compound; symmetry; system; method; mean atomic volume [Å3/atom]; experimental value
Nb3W5; Im-3m; -3.6% biaxial strain in the (001) plane; HSE06; 15.8; -
Nb2TaV2Al; C2/m; -; PBEsol; 15.8; -
Be2Hg2MgTe5; I-4m2; -; HSE06; 29.4; -
Ti (titanium); Cccm; -; HSE06; 17.2; Ti (P63/mmc): volume = 17.64 Å³/atom (diffraction)
AsCl3 (arsenic trichloride); P2_1/c; pressure: 8 GPa; PET-OMat-S+D3(BJ) (machine-learned potential); 20.5; -
MoCr3Nb2; R-3m; -; r2SCAN; 14.6; -
CaGeS2O8; R-3m; -; LDA; 11.2; -
TaHfTeSSe2; Pm; +2.4% biaxial strain parallel to (001); rVV10; 25.5; -